Simulation summary

δ-NbNi₃, -0.8% biaxial strain in the (010) plane
functional: r2SCAN+SOC
volume: 11.9 Å³/atom
measured: unstrained NbNi3 (Pmmn): volume 12.44 Å³/atom (diffraction)

AsF4 [P1], at 1.5 GPa
functional: vdW-DF-C09
volume: 12.0 Å³/atom